Within r2SCAN, monoclinic Al2 Ga1 V3 Zn6 (space group C2/m) is found to have an average volume per atom of 13.7 Å^3/atom.
Pt4GaSi (space group P4/mmm) was studied in WC, where its D(E) averaged from about 0.2 eV below to about 0.2 eV above EF equals 0.154 states/eV per atom.
Within HSE06, monoclinic ordered SnS0.8Te0.2 (space group C2/m) is found to have a calculated band gap Eg of 0.00 eV.
Within mBEEF, tetragonal Sc2 Ti1 Zn1 (space group P4/mmm) is found to have a formation energy of -0.13 eV/atom.
Ca2SnSe2S (space group Imm2) was studied in MACE-MPA-0 (machine-learned potential) (remark: without LO-TO splitting), where its ω_max(Γ) equals 196 cm⁻¹.
rhombohedral K1 La1 S1 Se1 (space group R3m) was studied in PBEsol, where its static dielectric constant κ equals 12.7.
Experimentally, unstrained Mo1 Pt2 (Immm) has a volume of 15.06 Å³/atom (diffraction). Within HSEsol+SOC, orthorhombic Mo1 Pt2 (space group Immm) (-3% [010] uniaxial strain) is found to have an average volume per atom of 14.5 Å^3/atom.
SrNi (space group P63/mmc) (on the lattice of BaNi) was studied in PBEsol (remark: doubtful), where its softest optical mode frequency at q = 0 (negative if unstable) equals -73.89 cm⁻¹.
In experiments on unstrained Ga1 Se1 (hexagonal layered (beta), P63/mmc), the highest zone-centre phonon is 306.4 cm⁻¹ (single crystal, Raman scattering). Within LDA, hexagonal Ga1 Se1 (space group P63/mmc) (keeping the GaS lattice) (remark: without LO-TO splitting) is found to have an ω_max(Γ) of 344 cm⁻¹.
Within MACE-MPA-0 (machine-learned potential), trigonal Cd3 Mg3 Se5 Te1 (space group P3m1) (-2.4% [0001] uniaxial strain) is found to have a strain energy of 2.729 meV atom⁻¹ and a σ (uniaxial, tension positive) of -1.194 GPa.
tetragonal Ge1 Ta1 (space group I41md) was studied in PBEsol, where its softest optical mode frequency at q = 0 (negative if unstable) equals 93.87 cm⁻¹.
Experiment gives Ba2 In2 O5 (Ima2) an optical gap of 2.94 eV (at an unstated temperature, by diffuse reflectance spectroscopy, on a polycrystal). Within LAK, monoclinic Ba2 In2 O5 (space group P21/c) (keeping the Ba2Bi2O5 lattice) is found to have a calculated band gap Eg of 1.50 eV.